Simulation summary

scandium nickel germanide (Sc₂Ni₆Ge) in C2/m by DFT (r2SCAN) -> mean atomic volume 13.2 Å³/atom
barium strontium tin antimonide (Ba₂SrSn₂Sb₄) in C2/m by PET-OMat-S (machine-learned potential) -> mean atomic volume 36.6 Å³/atom
Hf2Pt2AlSb in I-42d by DFT (r2SCAN) -> mean atomic volume 20.4 Å³/atom
AuCu3-type YTl₃ by DFT-PBEsol -> mean atomic volume 25.5 Å³/atom; vs lab value: volume = 25.71 Å³/atom (diffraction)